| formula | symmetry | case | theory | remark | result | lab value |
|---|---|---|---|---|---|---|
| tetragonal GaLaAs | I-4m2, No. 119 | -3% biaxial (100) strain at constant perpendicular cell length | DFT (PBEsol) | - | nearest-neighbor distance averaged over all atoms 2.658 Å; shortest As–neighbor distance in the first coordination shell 2.409 Å; longest center-to-vertex distance in the As coordination polyhedron 2.417 Å | - |
| 3C-SiC | F-43m, No. 216 | - | GFN1-xTB (tight binding) | - | GH 137.3 GPa; aggregate Young's modulus Y (VRH) 336.7 GPa; C11 330.1 GPa; C12 141.9 GPa; C44 176.9 GPa | shear modulus = 168 GPa (β, single crystal, unrelaxed, resolved on {111}<110> slip system, from measured elastic constants), Young's modulus = 400 GPa (β, ceramic), C11 = 390 GPa (cubic), C12 = 142 GPa (zinc blende (3C, beta), quoted earlier experiment), C44 = 256 GPa (β, single crystal, 298 K) |
| rhombohedral AuCoSi4 | R-3m, No. 166 | biaxially strained by +0.8% in the (10-10) plane | DFT (PBE) | - | ε⊥ (normal to the (10-10) plane) -0.758 % | - |
| tetragonal BiOCl | - | - | PBE+D3(BJ) | - | static dielectric constant 40.0 | - |
| T1-Mo5Si3 | - | biaxially strained by +1.5% in the (110) plane | PET-OMat-S (machine-learned potential) | - | volume 14.7 Å3/atom | unstrained Mo5Si3 (I4/mcm): volume = 14.17 Å³/atom (diffraction) |
| PdTiGe | P4/nmm | - | DFT (PBE) | without LO-TO splitting | highest phonon wavenumber at q = 0 (without LO–TO splitting) 317 cm-1 | - |
| hexagonal B2NP | P-6m2, No. 187 | - | rev-vdW-DF2 | - | GH 43.71 GPa; aggregate Young's modulus Y (VRH) 113.1 GPa; C11 438.1 GPa; C12 229.1 GPa; C13 0.25 GPa; C33 33.18 GPa | - |
| ScInTe3 | P3m1 | - | PBE+D3(BJ) | - | formation enthalpy -0.51 eV atom⁻¹ | - |